{"compound": "PbCdSe2", "space_group": "P3m1", "method": "DFT-PBEsol", "remark": "without LO-TO splitting", "top zone-centre optical mode [cm-1]": 180}
{"compound": "pyrargyrite silver thioantimonite", "system": "at 2 GPa", "method": "DFT (r2SCAN)", "remark": "without LO-TO splitting", "top zone-centre optical mode [cm-1]": 335, "lab value": "Ag3SbS3 (R3c) at ambient pressure: highest zone-centre phonon = 322 cm⁻¹ (powder, 77 K, infrared absorption)"}
{"compound": "SnSi5C6", "space_group": "P3m1", "method": "GFN1-xTB (tight binding)", "remark": "without LO-TO splitting", "top zone-centre optical mode [cm-1]": 881}
{"compound": "CuPt-ordered Ga2PAs", "space_group": "R3m", "system": "+3% uniaxial strain along [0001]", "method": "GFN1-xTB (tight binding)", "remark": "without LO-TO splitting", "top zone-centre optical mode [cm-1]": 287}
{"compound": "TaNbAsP", "space_group": "Cm", "method": "PET-OMAD-S (machine-learned potential)", "remark": "without LO-TO splitting", "top zone-centre optical mode [cm-1]": 395}
{"compound": "CaPbF4", "space_group": "R-3m", "system": "+2% biaxial strain in the (0001) plane", "method": "DFT-PBEsol", "remark": "without LO-TO splitting", "top zone-centre optical mode [cm-1]": 320}
{"compound": "potassium hexachlorotitanate (K2TiCl6)", "space_group": "Fm-3m", "system": "constrained to the Rb2TiCl6 lattice", "method": "DFT-PBE", "remark": "without LO-TO splitting", "top zone-centre optical mode [cm-1]": 315}
{"compound": "YPt2AlP", "space_group": "P4/nmm", "method": "DFT-PBEsol", "remark": "without LO-TO splitting", "top zone-centre optical mode [cm-1]": 371}